Formula  Symmetry  Method  Cell volume per atom [Å³/atom]  measured
Li2CaGeO4 (lithium calcium germanate)  I-42m  r2SCAN meta-GGA  10.8  volume = 10.89 Å³/atom (diffraction)
P2TeO7  P-1  rev-vdW-DF2  12.8  -
Ta4RuP  P4/mcc  DFT (PBEsol)  16.1  -
ZnSO4 (zinc sulphate)  Pnma  r2SCAN meta-GGA  11.4  volume = 11.55 Å³/atom (diffraction)